DFT results

| formula | space group | system | expt. | theory | remark | result |
|---|---|---|---|---|---|---|
| CoPS(010) surface | Pmn2₁, no. 31 | slab thickness = 13.1 Å | - | r2SCAN | - | mean nearest-neighbour (NN) spacing 2.161 Å; vertical distance between the film's topmost and bottommost nuclei 12.83 Å; minimum interatomic distance 2.096 Å |
| Si7CGe6 | R3 | Ga substituting for Si (site 2 of 3), 1 in 14 | - | r2SCAN | - | a-axis length 10.02 Å; lattice parameter c 9.325 Å; average nearest-neighbor distance at the doped site 2.087 Å; change in average atomic volume 0.676 % |
| L12 PdCu₃ | - | Sn_{Pd} center, 1 of 8 replaced | - | MS-B86bl | - | DOS within ~0.4 eV of EF 0.297 states/eV per atom |
| Sr₃In₂As₄(110) surface | C2/m, no. 12 | slab thickness = 12.1 Å | - | HSE06 | - | mean nearest-neighbour (NN) spacing 2.753 Å; vertical distance between the film's topmost and bottommost nuclei 11.06 Å; minimum interatomic distance 2.511 Å |
| SnGe2Se2Te | Cmc21 | (110) surface, 17.1 Å film | - | LDA | doubtful: it includes the strain energy of another functional's geometry | specific surface energy 0.23 J/m2 |
| CsRbLa₂O₄ | P6̄m2, no. 187 | V_{Cs}× center, 32 atoms per supercell | - | HLE16 | - | total spin moment ms of the cell 1.004 μ_B; maximum atom-resolved spin moment 0.095 μ_B |
| Ca₄Nb₄Sn₃Ge | Amm2, no. 38 | - | - | r2SCAN | - | average distance from Sn to its 9 nearest neighbors 3.058 Å |
| MgHfZrZn | P4mm, no. 99 | Ta_{Hf} center, 1 of 8 replaced | - | optB88-vdW | - | DOS within ~0.4 eV of EF 0.724 states/eV per atom |
| TiNbMnRu(110) surface | P4mm, no. 99 | slab thickness = 15.0 Å | - | r2SCAN | - | calculated band gap Eg 0.00 eV |
| α-UO₃(101̄0) surface | P3̄m1, no. 164 | slab thickness = 16.3 Å | UO3 (P-3m1): band gap 2.26 eV (film, UV-vis spectroscopy) | N12-SX | doubtful: the step to a band edge, which was taken from another method's bands, may not hold here | calculated band gap Eg 3.60 eV |
| Pb₃SnSe₄ | P4/mmm, no. 123 | - | - | HSE06 | - | a-axis length 4.335 Å; lattice parameter c 12.30 Å; ρ 7.588 g/cm3; mean nearest-neighbour (NN) spacing 3.048 Å; minimum interatomic distance 3.030 Å |
| TiMo₃Ga₂C₂(112̄0) surface | P3m1, no. 156 | slab thickness = 6.1 Å | - | r2SCAN | - | work function 3.80 eV |